At the r²SCAN level, V5FeO9F3 in Amm2 shows a magnetic moment per atom of 0.67 μB/atom.
According to PET-OMat-S (machine-learned potential), Si2N2O in Cmc21 has a cell volume per atom of 12.2 Å^3/atom. Experimentally, it has a volume of 11.81 Å³/atom (diffraction).
At the PET-OMAD-S (machine-learned potential) level, orthorhombic Hf₃NbN₄ in No. 65 (remark: without LO-TO splitting) shows a top zone-centre optical mode of 575 cm-1.
According to HSE06@PBE, trigonal ZrPCl in No. 156 (-1.6% equibiaxial strain in (0001)) has a calculated E_gap of 2.40 eV.